First-principles data

triclinic C8H12N4 (P-1, #2), +1.2% strain applied along the [001] axis
functional: vdW-DF-cx
theoretical Eg^dir: 3.041 eV

Bi2Se2Te (Pm)
functional: r2SCAN meta-GGA
theoretical Eg^dir: 0.655 eV
experiment: Bi2Se2Te (alloy, R-3m): band gap 0.25 eV (ARPES at 10-80 K)

monoclinic MgCd2Zn3Te6 (Cm, #8), biaxially strained by -2.25% in the (010) plane, cell otherwise fixed
functional: GW (G0W0 from r2SCAN)
theoretical Eg^dir: 2.196 eV

CaC4O4 (I41/amd), +1.6% uniaxial strain along [100]
functional: HSE06 hybrid DFT
theoretical Eg^dir: 5.590 eV
strain energy Es: 0.828 meV per atom
uniaxial tensile stress (negative in compression): 1.446 GPa

monoclinic BiS2 (C2/m, #12)
functional: MGGAC
theoretical Eg^dir: 1.909 eV

monoclinic HfZrSn2S8 (P2/m, #10), +2.25% [100]/[010] shear strain
functional: HSE06+D3
theoretical Eg^dir: 1.687 eV
strain energy Es: 1.499 meV per atom
shearing stress: 0.909 GPa

orthorhombic Ga6AsP5 (C222, #21), -0.8% strain applied along the [010] axis
functional: DFT-LDA
theoretical Eg^dir: 1.352 eV

orthorhombic Si5Ge4Sn (Imm2, #44)
functional: GAM
theoretical Eg^dir: 0.206 eV

pyrite PtN2
functional: r2SCAN+rVV10
theoretical Eg^dir: 1.929 eV

tetragonal BaBiSe2F (P4/nmm, #129), +1.5% [110] uniaxial strain, lateral dimensions fixed
functional: evGW0@r2SCAN
theoretical Eg^dir: 0.768 eV

α-PbO2-type MgH2, -1.6% strain applied along the [010] axis
functional: vdW-DF-cx
theoretical Eg^dir: 3.781 eV

rhombohedral Mg2Hg2ZnS5 (R3m, #160)
functional: HSE06 hybrid DFT
theoretical Eg^dir: 1.513 eV

C8H20Cl4Se2Sn (P21/c), at 0.5 GPa
functional: DFT-LDA
theoretical Eg^dir: 2.561 eV

hexagonal YCl3 (P63/m, #176)
functional: GW (G0W0 from PBE)
theoretical Eg^dir: 6.166 eV

SiSe2 (Ibam)
functional: r2SCAN+D3(BJ)
remark: doubtful: it relaxed to a cell whose proportions differ from the given one's by over 8%
theoretical Eg^dir: 2.288 eV

La2WO6 (Pmn21)
functional: HSE06 hybrid DFT
theoretical Eg^dir: 4.367 eV
reciprocal of the direction-averaged inverse hole effective mass: 2.461 mₑ

CdSn5O6, sheet, +0.8% in-plane biaxial strain
functional: DFT (PBEsol)
theoretical Eg^dir: 1.664 eV

rhombohedral InAlO3 (R3c, #161), ε_biax = -0.5% in the (0001) plane
functional: HSE06 hybrid DFT
theoretical Eg^dir: 4.187 eV
reciprocal of the direction-averaged inverse hole effective mass: 2.551 mₑ

tetragonal CuCa2GaTe4 (I-42m, #121)
functional: DFT (PBEsol)
theoretical Eg^dir: 0.830 eV

Ga4TaNb3O16 (C2)
functional: rMS-RPBEl
theoretical Eg^dir: 3.664 eV

Cs2AuAs (Cmcm)
functional: SG4
theoretical Eg^dir: 0.865 eV

monoclinic La4SiGeBr4 (P2/m, #10)
functional: HSE06+D3
theoretical Eg^dir: 0.739 eV

tetragonal CaMoSe4 (I41/a, #88)
functional: LC-ωPBE
theoretical Eg^dir: 5.170 eV

scheelite-type BaWO4 (I41/a, #88), -3.6% [001] uniaxial strain, lateral dimensions fixed
functional: HSE06 hybrid DFT
theoretical Eg^dir: 6.350 eV
strain energy Es: 6.706 meV per atom
uniaxial tensile stress (negative in compression): -3.207 GPa